BiPbRb (P6_3mc) was studied in DFT (PBEsol), where its volume equals 41.4 Å³ per atom.
ZrNBr (R-3m) was studied in r2SCAN+D3(BJ), where its volume equals 18.7 Å³ per atom. As measured, ZrNBr (Pmmn) has a volume of 21.37 Å³/atom (diffraction).
Within optB88-vdW, SiSe2 (P-3m1) is found to have a volume of 22.4 Å³ per atom. Measurements on SiSe2 (Ibam) find a volume of 28.28 Å³/atom (diffraction).
Gd2Sn2O7 (Fd-3m) was studied in SevenNet-l3i5 (machine-learned potential), where its volume equals 13.5 Å³ per atom.